Computed values

Within HSE06, PtNiPd2Si2 in Pmm2, orthorhombic (3/3 SL) is found to have a density of states within about 0.4 eV of the Fermi level of 0.145 states/eV per atom.
half-Heusler PtTmSb was studied in r2SCAN, where its energy of formation equals -1.14 eV per atom.
Within evGW0@r2SCAN, Mg2SnGeO6 in C2/m (1 + 1 superlattice) is found to have a calculated band gap of 4.79 eV.
Within HSE06, PtNiGe4 in P2/m, monoclinic (1/1 SL) is found to have a density of states within about 0.4 eV of the Fermi level of 0.288 states/eV per atom.
WReLi4S6 in R32, rhombohedral (2/2 SL) was studied in PBEsol, where its volume equals 14.6 Å³ per atom.
Sc4Os3Ru3Co2 in R-3m (1 + 1 superlattice) was studied in optB88-vdW, where its net moment equals 0.08 μB per atom.
Pd3Ni3V2 in Pmmm, orthorhombic (1/1 SL) was studied in PET-OMat-S (machine-learned potential), where its shear modulus (Hill average) equals 84.56 GPa, its Young's modulus (Hill average) equals 221.0 GPa, its Poisson's ratio (Hill average) equals 0.307, its longitudinal speed of sound in a polycrystal equals 5.638 km/s, its transverse speed of sound in a polycrystal equals 2.976 km/s and its elastic Debye temperature equals 421.4 K.
Ga2Se2Te in I41md, tetragonal was studied in PBEsol, where its mean electron mass equals 0.35 electron masses.
TaTiSi4 in P2/c (2 + 2 superlattice) was studied in r2SCAN, where its bulk modulus equals 170 GPa.
Within LDA, Al3PtCu in P2/c, monoclinic (2/2 SL) is found to have a calculated band gap of 0.00 eV.
InFeCrY2 in Pmma, orthorhombic (2/2 SL) was studied in PBEsol, where its elastic Debye temperature equals 271.1 K.
Within BLYP, Ru3Ti2Sb2 in R3m, rhombohedral (remark: doubtful: it includes the strain energy of another functional's geometry) is found to have an energy of formation of -0.37 eV per atom.
Ca4CdSnPb in R3m (1 + 1 superlattice) was studied in OFR2 (remark: doubtful: it includes the strain energy of another functional's geometry), where its energy of formation equals -0.58 eV per atom.
Within MACE-MPA-0 (machine-learned potential), GaAlAg2O4 in P-6m2, hexagonal (2/2 SL) is found to have an energy of formation of -1.73 eV per atom.
Within r2SCAN, Ni3Ir3ZrHf in Pmm2, orthorhombic (1/1 SL) is found to have a volume of 14.2 Å³ per atom.
Mn2AlGa in P4/mmm was studied in HSE06 (remark: doubtful: it includes the strain energy of another functional's geometry), where its energy of formation equals 0.03 eV per atom.
Within r2SCAN, Pd2V5Nb5 in Pmma, orthorhombic (2/2 SL) is found to have a density of 8.261 g/cm³, a mean distance to the nearest neighbour of 2.568 Å, a lattice constant a of 4.492 Å, a lattice constant b of 9.408 Å, a lattice constant c of 8.867 Å and a mean distance from V to its 8 nearest neighbours of 2.659 Å.
HgZnAg2Pd4 in P4/mmm, tetragonal (1/1 SL) was studied in r2SCAN, where its density of states within about 0.4 eV of the Fermi level equals 0.248 states/eV per atom.
As measured, MoN (phase not stated) has a formation enthalpy of -70 kJ/mol. Within RPA@r2SCAN, WC-type molybdenum mononitride in P-6m2, hexagonal is found to have an energy of formation of -0.29 eV per atom.
When Au (Fm-3m) is measured, the volume is 16.88 Å³/atom (293 K, diffraction). Au in Im-3m was studied in rSCAN, where its volume equals 17.8 Å³ per atom.
Within EAM (force field), NiFeTa3 in Cmmm, orthorhombic (1/1 SL) is found to have a bulk modulus of 137 GPa.
Zr2Co in I4/mmm was studied in SOGGA, where its net moment equals 0.21 μB per atom.
Experiment gives PtV (P4/mmm) a volume of 14.08 Å³/atom (diffraction). L10 PtV was studied in LAK, where its volume equals 14.4 Å³ per atom.
Rh2MoTa in P4/mmm, tetragonal (1/1 SL) was studied in PBEsol, where its energy of formation equals -0.32 eV per atom.
Within r2SCAN, Nb2SeS in Pmm2, orthorhombic (4/4 SL) is found to have an energy of formation of -0.86 eV per atom.
Within PBEsol, Ti2TaNbBi2 in P21/m (2 + 2 superlattice) (remark: doubtful: the average over energy may be far from the value at the Fermi level itself, and can even change the other way) is found to have a density of states within about 0.4 eV of the Fermi level of 0.714 states/eV per atom.
In experiments on SrTiO3 (Pm-3m), the refractive index is 2.4254 (at 560 nm, 293 K). Within HSE06+BSE, cubic strontium titanate in Pm-3m, cubic is found to have a reflectance at 589 nm of 18.96 % and a refractive index at 589 nm of 2.542.
As measured, MgB2 (P6/mmm) has a Poisson's ratio of 0.183 (ceramic, resonant ultrasound spectroscopy) and a Debye temperature of 965 K (polycrystal, calorimetric). Within PBEsol, AlB2-type magnesium diboride in P6/mmm, hexagonal is found to have an elastic constant C33 of 261.0 GPa, an elastic constant C44 of 78.47 GPa, a Poisson's ratio (Hill average) of 0.179, a longitudinal speed of sound in a polycrystal of 10.91 km/s, a transverse speed of sound in a polycrystal of 6.822 km/s and an elastic Debye temperature of 1057 K.
SrCaO2 in R-3m (1 + 1 superlattice) was studied in PBEsol, where its hole mass (harmonic mean over directions) equals 0.809 m_e, its shear modulus (Hill average) equals 66.86 GPa, its Young's modulus (Hill average) equals 164.9 GPa, its Poisson's ratio (Hill average) equals 0.233, its longitudinal speed of sound in a polycrystal equals 6.644 km/s and its transverse speed of sound in a polycrystal equals 3.920 km/s.
In4SbAs2P in Cm, monoclinic (1/1 SL) was studied in LAK, where its calculated band gap equals 0.00 eV.
Within MACE-MPA-0 (machine-learned potential), Zn2SiGeP4 in Pm, monoclinic (1/1 SL) is found to have an energy of formation of -0.20 eV per atom.
Within PET-MAD-S 1.6 (machine-learned potential), CdMgAt4 in P2221, orthorhombic (4/4 SL) (remark: doubtful: it relaxed to a cell whose proportions differ from the given one's by over 8%) is found to have a volume of 44.1 Å³ per atom.